Computed values

crystal; case; functional; Tr(κ_L)/3 at 300 K from DFT (r2SCAN) and the Boltzmann transport equation [W/m·K]; 300 K lattice thermal conductivity (LTC) in the lowest-κ direction from r2SCAN Boltzmann transport calculations [W/m·K]; κ_L,max/κ_L,min at 300 K (r2SCAN, BTE); mean ratio of phonon line width to phonon frequency at 300 K (DFT-BTE, r2SCAN) [%]; fraction of the phonon thermal conductivity carried by interband tunneling at 300 K (r2SCAN BTE) [%]; mean phonon thermal conductivity κ_ph at 300 K and 20 nm grain size calculated with the r2SCAN functional [W/m·K]; expt.
calcite-type ScBO3; temperature: 300, grain: 20; Boltzmann equation in r2SCAN; 17.95; 17.15; 1.07; 1.10; 2.00; 7.5; thermal conductivity 23 W/(m K) (along c, 300 K, absolute steady-state longitudinal heat flow)